First-principles data

When Ti$_6$Ge$_2$N$_9$ (P$\bar{3}$m1) is calculated with r2SCAN, the E$_f$ is -1.40 eV/atom.
When Cu$_3$AsO$_4$ (Pc) (ISPIN = 1) is calculated with r²SCAN+U, the calculated E$_g$ (direct) is 0.57 eV.
We ran PBEsol on Sc$_4$Si$_7$ (P$\bar{6}$m2) (wavelength: 633, thickness: 10) and found that its CIELAB yellow-blue coordinate b* is 2, its chroma √(a*² + b*²) is 2, its flat-surface absorptance averaged over the solar spectrum is 38 %, its T$_{vis}$ (daylight, 10 nm thick film) is 17 %, its hyperbolic window width ΔE is 0.00 eV and its variation of reflectance R with polarisation at 633 nm is 5 points.
When TiO$_2$ (C2/m) is calculated with r2SCAN, the average volume per atom is 12.9 Å³/atom. In experiments on TiO2 (P42/mnm), the volume is 10.41 Å³/atom (diffraction).
We ran r²SCAN+U on La$_2$NiTiO$_6$ (P$\bar{1}$) and found that its average volume per atom is 12.2 Å³/atom.
When NaPS2Sc2 (P-3m1, #164) is calculated with HSE06, the calculated energy gap is 0.97 eV.
When Sr$_2$CeO$_4$ (Pbca) is calculated with HSE06, the highest Γ-point phonon frequency without LO–TO splitting (HSE06) is 650 cm⁻¹, the HSE06 integrated intensity of the strongest infrared band is 1127 km/mol per formula unit, the volume-normalised total infrared band strength at the HSE06 level is 52.55 km/mol per Å³, the HSE06-calculated ratio of the strongest infrared line's strength to the summed strength of all lines is 18 % and the HSE06 frequency of the most intense IR mode is 274 cm⁻¹.
When Zr$_2$Nb (01$\bar{1}$2) (P$\bar{3}$m1) is calculated with r2SCAN, the work function φ is 3.53 eV.
When bixbyite In2O3 (Ia-3) is calculated with HSE06, the calculated E$_g$ (direct) is 2.60 eV and the calculated band gap in the presence of spin-orbit coupling is 2.59 eV. Experiment gives In2O3 (Ia-3) an optical gap of 3.71 eV (bixbyite) and an optical gap of 3.7 eV (roughly, the onset of strong absorption, above a weak onset, at an unstated temperature).
When GeTeCl$_2$ (P2$_1$/m) is calculated with r²SCAN+rVV10, the mass per unit volume is 3.26 g/cm3, the E$_{hull}$ (compound itself excluded from the hull) is 92 meV per atom, the cohesive energy is 2.94 eV/atom and the total density of states (TDOS) at E$_F$ is 0.10 per eV per atom.
We ran derived from AMSET without the carriers' screening of phonons (r²SCAN's bands fitted to HSE06's, with spin-orbit coupling), and from the phonons' Boltzmann equation (r²SCAN+rVV10) on Sr$_3$LaBi$_3$ (R3c) (temperature: 300) and found that its peak n-type ZT at 600 K with the lattice thermal conductivity scaled from 300 K is 0.49.
We ran r2SCAN on LiCoPd$_2$Be$_{14}$ (P3m1) and found that its average volume per atom is 8.8 Å³/atom.